Computed values

Within DFT-LDA, orthorhombic NbW (Cmmm) is found to have a V/N of 16.2 Å3/atom.
A (10-10)-oriented film of Ta2C (thickness of about 8 Å, with substitution of the outermost Ta by Nb) was studied in GGA-PBEsol, where its nearest-neighbor distance averaged over all atoms equals 2.136 Å, its thickness excluding van der Waals radii equals 6.692 Å and its dNN between a substituted site and the rest of the film equals 2.088 Å.
Within GGA-PBEsol, the (110) surface plane of chalcopyrite AlAgSe2 (thickness t = 4.2 Å) is found to have a nearest-neighbor distance averaged over all atoms of 2.398 Å, a film thickness (nucleus to nucleus) of 3.267 Å and a shortest interatomic distance d_min of 2.358 Å.
Within GGA-PBE, the (010) surface plane of orthorhombic ordered NiGe0.5Si0.5 (Pmc21) (thickness t = 5.7 Å) is found to have a nearest-neighbor distance averaged over all atoms of 2.283 Å, a film thickness (nucleus to nucleus) of 4.181 Å and a shortest interatomic distance d_min of 2.240 Å.
Within BLYP, cobalt replacing nickel (next to 2 Ag and 10 Ni) in cubic AgNi7 (Fm-3m) (3.57% Co doping) is found to have a mean density of states in a window of roughly ±0.4 eV centred on EF of 1.466 states/eV per atom, a spin polarisation in the vicinity of the Fermi level of -61.71 % and a largest local spin magnetic moment μ_spin of 1.742 μ_B.
The (10-10) surface plane of hexagonal RbC8 (P6/mmm) (thickness t = 12.9 Å) was studied in GGA-PBE, where its mean density of states in a window of roughly ±0.2 eV centred on EF equals 0.470 states/eV per atom.
The (0001) surface of dhcp Co (P63/mmc) (9.9 Å film) was studied in DFT-LDA, where its net spin moment equals 1.58 μB/atom.
The (010) surface plane of monoclinic WZnO4 (P2/c) (thickness t = 11.6 Å) was studied in GGA-PBEsol, where its E_vac − E_CBM equals 4.40 eV.
Experiment gives MgSiO3 (Pbca) a volume of 10.39 Å³/atom (diffraction). Within GGA-PBE, high-temperature clinoenstatite (MgSiO3) (C2/c) is found to have a V/N of 11.1 Å3/atom.
When AlCo (Pm-3m) is measured, the band gap is 0 eV (metallic, no gap). B2 AlCo (Pm-3m) was studied in RPBE, where its calculated bandgap equals 0.00 eV.
Within DFT-LDA, hcp La (P63/mmc) is found to have a mean density of states in a window of roughly ±0.2 eV centred on EF of 1.761 states/eV per atom and a mean Fermi velocity ⟨vF⟩ of 3.878 10⁵ m/s.
The (010) surface plane of marcasite-type CuSe2 (thickness t = 9.3 Å) was studied in GGA-PBE, where its nearest-neighbor distance averaged over all atoms equals 2.441 Å, its film thickness (nucleus to nucleus) equals 7.873 Å and its shortest interatomic distance d_min equals 2.406 Å.
monoclinic Au3PtZrLu (Cm) was studied in GGA-PBEsol (remark: doubtful: it includes the strain energy of another functional's geometry), where its E_f equals -0.88 eV per atom.
The (001) surface of rock-salt YN (Fm-3m) (7.4 Å film) was studied in GGA-PBEsol, where its IP equals 3.25 eV.
The (110) surface of FeCoMnNi (P4mm) (8.2 Å film) was studied in GGA-PBE, where its electron work function equals 4.68 eV.
Within GGA-PBEsol, the (0001) surface plane of A-type La2O3 (thickness t = 12.1 Å) is found to have a γ_surf of 0.77 J m-2.